First-principles data

formula; space group; system; functional; theoretical smallest direct gap [eV]; observed
Mg2Cd3Se5; R3m; -; HLE17; 2.043; -
Pb₃MgS₄; R3̄m, No. 166; -; HSE06; 1.168; -
ordered MoS₀.₅SeTe₀.₅; Pm, No. 6; -1% isotropic strain within the (001) plane; rVV10; 1.171; -
CdHfN₂; P3m1, No. 156; -; LDA; 1.292; -
Na2LiNbS4; P-42m; -; HSE06; 3.966; -
cadmium silicon diphosphide chalcopyrite; -; -0.5% isotropic strain within the (001) plane; HSE06; 2.083; unstrained CdSiP2 (chalcopyrite, I-42d): smallest direct gap 2.65 eV (293 K, thermoreflectance)
Hg4CdSeTe4; R3m; -; B3LYP; 0.233; -
PbCdSSe; P6₃mc, No. 186; at the lattice parameters of HgCdSSe; HSE06; 1.851; -
ordered Cs₀.₂₅K₀.₂₅Rb₀.₅MgAs; I4mm, No. 107; -; AM05; 1.169; -
B₄NAs₃; Amm2, No. 38; -; HSE06; 0.342; -
Cd2Pb2SSe3; P3m1; -; M05-2X; 4.127; -
2H-SnS2; P-3m1; +0.8% uniaxial strain along [11-20]; r²SCAN+D3(BJ); 2.232; unstrained SnS2 (P-3m1): smallest direct gap 2.88 eV (optical measurement)